First-principles data

[GGA-PBEsol] M'-type gadolinium tantalate, sheared by +1.5% between the [010] and [100] axes: max. atomic spin moment m_s = 6.870 μ_B, strain energy E_s = 0.624 meV atom⁻¹, τ = 1.072 GPa
[MACE-MPA-0 (machine-learned potential)] SrMgS2O8 (space group R-3), -1.5% (0001) biaxial strain: lowest zone-centre optic mode frequency (negative when imaginary) = 62.61 cm^-1
[WC] MoW2B6 (space group R-3m) (remark: doubtful: it includes the strain energy of another functional's geometry): ΔE_mix vs. P6/mmm MoB2 and P6/mmm WB2 = -7.359 meV atom⁻¹
[vdW-DF] Sc2CS (space group R3m): volume per atom = 16.0 Å³ per atom
[HISS+SOC] ZrAl2 (zirconium dialuminide) (space group P6/mmm): density of states within about 0.4 eV of the Fermi energy = 0.330 states/eV per atom, highest Γ-point phonon frequency of the simulation cell = 423.0 cm^-1
[r2SCAN+SOC] Ta2Nb2Pt (space group Cm): volume per atom = 17.4 Å³ per atom
[r2SCAN+D3(BJ)] Lu2BrClI4 (space group Pm) (remark: doubtful): directionally averaged hole effective mass (harmonic mean) = 0.610 mₑ
[DFT-LDA] tetragonal STO (space group I4/mcm) (remark: without LO-TO splitting): highest phonon wavenumber at q = 0 (without LO–TO splitting) = 855 cm^-1; vs measured: SrTiO3 (cubic perovskite, Pm-3m): highest zone-centre phonon = 544 cm⁻¹ (single crystal, 300 K, infrared ellipsometry)